Computed values

GeV2C2Sn (#156); LDA; V/N 15 Å³ per atom
ordered Cd0.25Zn0.75Te (#38); MACE-MPA-0 (machine-learned potential); V/N 32 Å³ per atom
AuTlAsCl (P3m1), at 2 GPa; LDA; V/N 27 Å³ per atom
sodium vanadium selenide (NaVSe2) (#166); PBEsol; V/N 20 Å³ per atom
B2 RuTi (#221); optB88-vdW; V/N 15 Å³ per atom [experimental value: volume = 14.42 Å³/atom (diffraction)]
lithium lead oxide (Li2PbO2) (#19); MACE-MPA-0 (machine-learned potential); V/N 14 Å³ per atom
ordered In0.5Ga0.5Se (#160), under biaxial strain of -1.6% in the (0001) plane; PBEsol+D3(BJ); V/N 24 Å³ per atom
NaSi (Fm-3m); vdW-DF-cx; V/N 25 Å³ per atom [experimental value: NaSi (C2/c): volume = 24.23 Å³/atom (293 K, diffraction)]
Ni-Cu-Sn compound Ni2CuSn (#216), pressurized to 4 GPa; PBE; V/N 13 Å³ per atom [experimental value: Ni2CuSn (Fm-3m) at ambient pressure: volume = 13.05 Å³/atom (diffraction)]
barium strontium hafnium oxide (BaSrHf2O6) (#44); SevenNet-l3i5 (machine-learned potential); V/N 14 Å³ per atom
SnCsBrI2 perovskite (#123), under biaxial strain of +1.5% in the (001) plane; PBEsol; V/N 45 Å³ per atom
ZnBe3S2Te2 (#160); vdW-DF-cx; V/N 20 Å³ per atom
copper scandium fluoride (CuScF4) (#65), pressurized to 1 GPa; PBEsol; V/N 13 Å³ per atom
platinum molybdenum silicide (PtMoSi) (#189), pressurized to 3 GPa; PBEsol; V/N 14 Å³ per atom
Ni-Al compound Ni2Al (#164); PBEsol; V/N 11 Å³ per atom
GeSnO3 (#221); PW91; V/N 13 Å³ per atom
Ga3In2PAs4 (#160); PBE; V/N 26 Å³ per atom
Ca-Mn-Ga-Sn compound Ca7Mn4Ga4Sn9 (#83); PBE; V/N 24 Å³ per atom
Pt3NiGe2Si2 (Pm); PBEsol; V/N 15 Å³ per atom
Mg3SeTe2 (#44), under uniaxial strain of +3% in the [100] direction; PBEsol; V/N 31 Å³ per atom
lanthanum silver oxide (LaAgO2) (#166), under uniaxial strain of +2% in the [0001] direction; LDA; V/N 19 Å³ per atom
In-Be-Au compound InBe4Au3 (#146); MACE-MPA-0 (machine-learned potential); V/N 14 Å³ per atom
hafnium zirconium sulfide (HfZr2S6) (#164), under biaxial strain of -2.4% in the (10-10) plane; PET-MAD-S 1.6 (machine-learned potential); V/N 19 Å³ per atom
barium tin titanium oxide (Ba2SnTiO6) (#225), pressurized to 5 GPa; r2SCAN; V/N 13 Å³ per atom